Simulation summary

PbMgCl6 (C2) by r2SCAN+rVV10 → theoretical bandgap energy 1.93 eV
ZnIr₃ (I4/mmm) by r2SCAN → theoretical bandgap energy 0.00 eV
Ag2S (P212121) by r2SCAN+rVV10 → theoretical bandgap energy 0.00 eV [observed: Ag2S (P21/c): band gap 1.03 eV]
InAcO₃ (Pnma) by HSE06 → theoretical bandgap energy 3.92 eV
alpha-HfNBr by HSE06 → theoretical bandgap energy 3.23 eV
BeSr₃O₃Te (P6₃/mmc) by HSE06 → theoretical bandgap energy 3.68 eV
Hf₂S (P6₃/mmc) by r2SCAN → theoretical bandgap energy 0.00 eV
TaAg₂NaS₄ (Fmm2) by r2SCAN+rVV10 → theoretical bandgap energy 1.90 eV
Ag2ZnIBr3 (R-3m) by r2SCAN+rVV10 → theoretical bandgap energy 1.54 eV
Pb₅Pd₄ (R-3m) by r2SCAN → theoretical bandgap energy 0.00 eV
CuYTe₂ (P3m1) by HSE06 → theoretical bandgap energy 1.19 eV [observed: CuYTe2 (low-temperature trigonal, P-3m1): band gap 0.6 eV (ceramic)]
HgCuSBr (Pbam) by HSE06 → theoretical bandgap energy 1.60 eV